{"compound": "SrNi₂Cd", "space_group": "Pmma, No. 51", "method": "r²SCAN", "calculated electronic band gap [eV]": 0.00}
{"compound": "perovskite ScRhO₃", "method": "HSE", "calculated electronic band gap [eV]": 2.88}
{"compound": "La₈Ga₇SbO₂₄", "space_group": "P-1, No. 2", "method": "HSE", "calculated electronic band gap [eV]": 3.27}
{"compound": "Pb₃TiO₅", "space_group": "P2₁, No. 4", "method": "G0W0 with spin-orbit coupling", "calculated electronic band gap [eV]": 3.88}
{"compound": "bismuth tetroxide", "space_group": "C2/c, No. 15", "method": "r2SCAN+rVV10", "calculated electronic band gap [eV]": 1.63, "observed": "optical gap = 2.0 eV (monoclinic, powder, UV-Vis diffuse reflectance)"}
{"compound": "Li₄F₃", "space_group": "P4/mmm, No. 123", "method": "HSE", "calculated electronic band gap [eV]": 0.00}
{"compound": "Sr₂Ag₃", "space_group": "Cmcm, No. 63", "method": "r²SCAN", "calculated electronic band gap [eV]": 0.00}
{"compound": "Cu₂C₃Se₃", "space_group": "P-1, No. 2", "method": "r²SCAN", "calculated electronic band gap [eV]": 0.00}
{"compound": "AgAlGeTe₄", "space_group": "I-4, No. 82", "method": "HSE", "calculated electronic band gap [eV]": 1.23}
{"compound": "ErPaO₄", "space_group": "P4/mmm, No. 123", "method": "HSE", "remark": "4f levels left out", "calculated electronic band gap [eV]": 4.10}
{"compound": "Y₃ScO₆", "space_group": "Ia-3, No. 206", "method": "an optimally tuned hybrid with spin-orbit coupling", "calculated electronic band gap [eV]": 6.19}
{"compound": "ordered AgAlSe₀.₁₂₅S₁.₈₇₅", "space_group": "C2, No. 5", "method": "G0W0 with spin-orbit coupling", "calculated electronic band gap [eV]": 3.35}
{"compound": "Ti₂NiSi₂", "space_group": "P4/mbm, No. 127", "method": "r²SCAN", "calculated electronic band gap [eV]": 0.00}
{"compound": "BiInSe₃", "space_group": "R3m, No. 160", "method": "HSE", "calculated electronic band gap [eV]": 1.09, "observed": "BiInSe3 (alloy, R-3m): band gap = 0.85 eV (film, optical)"}
{"compound": "baddeleyite-type NbON", "space_group": "P21/c", "method": "DD-RSH-CAM with spin-orbit coupling", "calculated electronic band gap [eV]": 2.82, "observed": "NbON (P21/c): band gap = 2.1 eV (film)"}
{"compound": "Rb₂Ge₂O₅", "space_group": "C2/c, No. 15", "method": "HSE", "calculated electronic band gap [eV]": 4.74}